Q: What does PBE0 give for an Y-for-Sc substitution (site 1 of 2) in Sc$_{3}$InO$_{6}$ (space group R$\bar{3}$, #148) (1 in 12)?
A: The computed largest eigenvalue gap in the neighborhood of the Fermi level is 6.694 eV and the computed energy gap between occupied and unoccupied states is 6.694 eV.

Q: What does TM give for a Cu-for-Ta substitution in wolframite indium tantalate (space group P2/c, #13) (1 in 4)?
A: The computed largest eigenvalue gap in the neighborhood of the Fermi level is 3.102 eV and the computed energy gap between occupied and unoccupied states is 0.230 eV.

Q: What does r²SCAN give for a 2D slab of copper sulfate?
A: The computed largest eigenvalue gap in the neighborhood of the Fermi level is 3.226 eV and the computed energy gap between occupied and unoccupied states is 1.217 eV.

Q: What does HSE06 give for a Hf-for-Cu substitution in chalcopyrite CuBSe$_{2}$ (space group I$\bar{4}$2d, #122) (1 in 8) (remark: doubtful: the moment doesn't fit the electron count, so bands are partly filled on this k-mesh)?
A: The computed largest eigenvalue gap in the neighborhood of the Fermi level is 1.351 eV, the computed energy gap between occupied and unoccupied states is 0.000 eV, the total spin moment m$_{s}$ of the cell is 1.25 μB and the largest local spin magnetic moment μ$_{spin}$ is 0.663 μB.

Task: estimate the TASK result for a Cl-for-Se substitution in Y$_{2}$CdSe$_{4}$ (space group I4$_{1}$/amd, #141) (1 in 16).
Answer: computed largest eigenvalue gap in the neighborhood of the Fermi level 1.860 eV and computed energy gap between occupied and unoccupied states 0.000 eV

Task: estimate the LDA result for neutral As on the P site (site 3 of 5) in InGa$_{7}$P$_{5}$As$_{3}$ (space group Pm, #6) (32-atom cell).
Answer: computed largest eigenvalue gap in the neighborhood of the Fermi level 0.646 eV and computed energy gap between occupied and unoccupied states 0.646 eV

Q: What does HSE06 give for a neutral N vacancy (site 4 of 4) in Y$_{2}$InAlN$_{4}$ (space group Pm, #6) (32-atom cell)?
A: The computed largest eigenvalue gap in the neighborhood of the Fermi level is 0.886 eV, the computed energy gap between occupied and unoccupied states is 0.594 eV, the total spin moment m$_{s}$ of the cell is 1 μB and the largest local spin magnetic moment μ$_{spin}$ is 0.134 μB.

Q: What does DD-RSH-CAM give for BeAg2SnS4 (space group I-4)?
A: The computed largest eigenvalue gap in the neighborhood of the Fermi level is 2.468 eV and the computed energy gap between occupied and unoccupied states is 2.468 eV.

Task: estimate the r2SCAN+D3(BJ) result for a neutral P vacancy in CaP$_{2}$O$_{4}$H$_{4}$ (space group C2/c, #15) (44-atom cell).
Answer: computed largest eigenvalue gap in the neighborhood of the Fermi level 2.512 eV and computed energy gap between occupied and unoccupied states 2.017 eV

Task: estimate the HSEsol result for double perovskite Sr$_{2}$CaMoO$_{6}$.
Answer: computed largest eigenvalue gap in the neighborhood of the Fermi level 3.744 eV and computed energy gap between occupied and unoccupied states 3.744 eV
In experiments on it, the optical gap is 2.7 eV (at room temperature, from the onset of optical absorption).

Q: What does HSE06 give for a neutral P-on-As antisite in In3P2As (space group P63mc) (36-atom cell)?
A: The computed largest eigenvalue gap in the neighborhood of the Fermi level is 1.035 eV and the computed energy gap between occupied and unoccupied states is 1.035 eV.

Task: estimate the HSE06 result for a Fe-for-Si substitution in lanthanum oxyorthosilicate (space group P2$_{1}$/c, #14) (1 in 4) (remark: doubtful: two programs disagree under PBEsol).
Answer: computed largest eigenvalue gap in the neighborhood of the Fermi level 2.679 eV
Experiment gives La2SiO5 (P21/c) an optical gap of 4.94 eV (undoped, indirect-allowed Tauc plot, diffuse reflectance).

Q: What does r2SCAN+rVV10 give for P substituting for C (site 3 of 8) in Ti3Si5C8 (space group Pm) (1 in 16)?
A: The computed largest eigenvalue gap in the neighborhood of the Fermi level is 0.595 eV and the computed energy gap between occupied and unoccupied states is 0.000 eV.

Q: What does HSE06 give for a neutral Si vacancy in calcium hexafluorosilicate (space group R$\bar{3}$, #148) (32-atom cell)?
A: The computed largest eigenvalue gap in the neighborhood of the Fermi level is 5.822 eV, the computed energy gap between occupied and unoccupied states is 3.340 eV, the total spin moment m$_{s}$ of the cell is 4 μB and the largest local spin magnetic moment μ$_{spin}$ is 0.609 μB.

Task: estimate the DD-r2SCANH result for Ge substituting for C in RbCrC2O6 (space group R-3) (1 in 8).
Answer: computed largest eigenvalue gap in the neighborhood of the Fermi level 6.033 eV, computed energy gap between occupied and unoccupied states 6.033 eV, total spin moment m$_{s}$ of the cell 12 μB and largest local spin magnetic moment μ$_{spin}$ 2.665 μB

Q: What does HISS give for a neutral I vacancy in a sheet of Ca2MnI6 (36-atom cell)?
A: The computed largest eigenvalue gap in the neighborhood of the Fermi level is 2.432 eV, the total spin moment m$_{s}$ of the cell is 19 μB and the largest local spin magnetic moment μ$_{spin}$ is 4.762 μB.

Task: estimate the HSE12s result for a Be-for-Zn substitution in LiNbO3-type zinc metastannate (1 in 8).
Answer: computed largest eigenvalue gap in the neighborhood of the Fermi level 3.666 eV and computed energy gap between occupied and unoccupied states 3.666 eV
Measurements on undoped ZnSnO3 (R3c) find a band gap of 3.4 eV.

Q: What does SOGGA11 give for a Nb-for-Sn substitution in Sr$_{2}$SnF$_{8}$ (space group C2/m, #12) (1 in 4)?
A: The computed largest eigenvalue gap in the neighborhood of the Fermi level is 4.234 eV and the computed energy gap between occupied and unoccupied states is 0.521 eV.

Task: estimate the HSE06 result for a neutral O vacancy (site 3 of 4) in BaLaNiBiO$_{6}$ (space group Cm, #8) (30-atom cell).
Answer: computed largest eigenvalue gap in the neighborhood of the Fermi level 1.122 eV, computed energy gap between occupied and unoccupied states 1.122 eV and largest local spin magnetic moment μ$_{spin}$ 1.707 μB

Q: What does r2SCAN+D3(BJ)-ATM give for a neutral Cu interstitial in NbVI$_{6}$ (space group P$\bar{3}$1m, #162) (24-atom cell)?
A: The computed largest eigenvalue gap in the neighborhood of the Fermi level is 0.247 eV and the computed energy gap between occupied and unoccupied states is 0.000 eV.

Task: estimate the r²SCAN result for VInF3 (space group Pm-3m).
Answer: computed largest eigenvalue gap in the neighborhood of the Fermi level 0.906 eV and computed energy gap between occupied and unoccupied states 0.906 eV

Task: estimate the HSE06 result for a neutral Li interstitial in Ba$_{3}$Hf$_{2}$MnO$_{9}$ (space group P$\bar{3}$m1, #164) (30-atom cell).
Answer: computed largest eigenvalue gap in the neighborhood of the Fermi level 2.563 eV, computed energy gap between occupied and unoccupied states 2.563 eV, total spin moment m$_{s}$ of the cell 7 μB and largest local spin magnetic moment μ$_{spin}$ 3.462 μB

Task: estimate the rev-vdW-DF2 result for beryllium hydride (space group I$\bar{4}$2d, #122).
Answer: computed largest eigenvalue gap in the neighborhood of the Fermi level 4.730 eV and computed energy gap between occupied and unoccupied states 4.730 eV

Task: estimate the r2SCAN+rVV10 result for a neutral Al vacancy (next to 1 P and 3 Sb) in Al4PAsSb2 (space group R3m) (32-atom cell) (remark: doubtful: the moment doesn't fit the electron count, so bands are partly filled on this k-mesh).
Answer: computed largest eigenvalue gap in the neighborhood of the Fermi level 0.307 eV and computed energy gap between occupied and unoccupied states 0.000 eV

Task: estimate the rMS-RPBEl result for a neutral S vacancy (site 1 of 4) in Ca$_{2}$GeS$_{4}$ (space group P2$_{1}$, #4) (28-atom cell).
Answer: computed largest eigenvalue gap in the neighborhood of the Fermi level 2.472 eV and computed energy gap between occupied and unoccupied states 2.472 eV

Task: estimate the HSE06 result for a La-for-Ba substitution in rhombohedral Ba$_{2}$BiTaO$_{6}$ (1 in 8).
Answer: computed largest eigenvalue gap in the neighborhood of the Fermi level 1.925 eV, computed energy gap between occupied and unoccupied states 1.322 eV, total spin moment m$_{s}$ of the cell 1 μB and largest local spin magnetic moment μ$_{spin}$ 0.321 μB
In the lab, Ba2BiTaO6 (R-3) shows a band gap of 3.2 eV (film, 40 nm, optical absorption).

Q: What does PBEsol give for strontium thioaluminate (space group Cccm, #66)?
A: The computed largest eigenvalue gap in the neighborhood of the Fermi level is 3.803 eV and the computed energy gap between occupied and unoccupied states is 3.803 eV.

Q: What does B1WC give for a Br-for-S substitution (site 1 of 3) in AgCu$_{2}$PS$_{4}$ (space group Pmn2$_{1}$, #31) (1 in 16) (remark: doubtful)?
A: The computed largest eigenvalue gap in the neighborhood of the Fermi level is 0.948 eV.

Q: What does r²SCAN give for a Pt-for-Nb substitution in niobium pentoxide (space group C2/m, #12) (1 in 8) (remark: doubtful: it relaxed to a cell whose proportions differ from the given one's by over 8%)?
A: The computed largest eigenvalue gap in the neighborhood of the Fermi level is 0.808 eV and the computed energy gap between occupied and unoccupied states is 0.733 eV.
In the lab, undoped Nb2O5 (phase not stated) shows a band gap of 3.4 eV (approximate).

Task: estimate the HSE06+D3(BJ) result for a neutral Cu interstitial in barium diselenite (space group C2/c, #15) (32-atom cell).
Answer: computed largest eigenvalue gap in the neighborhood of the Fermi level 2.255 eV, computed energy gap between occupied and unoccupied states 2.255 eV, total spin moment m$_{s}$ of the cell 1 μB and largest local spin magnetic moment μ$_{spin}$ 0.409 μB

Q: What does optB86b-vdW give for BiAlO$_{3}$ (space group P4mm, #99)?
A: The computed largest eigenvalue gap in the neighborhood of the Fermi level is 1.899 eV and the computed energy gap between occupied and unoccupied states is 1.899 eV.

Task: estimate the rVV10 result for an Al-for-Ga substitution in GaSBr (space group Pmn2$_{1}$, #31) (1 in 8).
Answer: computed largest eigenvalue gap in the neighborhood of the Fermi level 1.750 eV and computed energy gap between occupied and unoccupied states 1.750 eV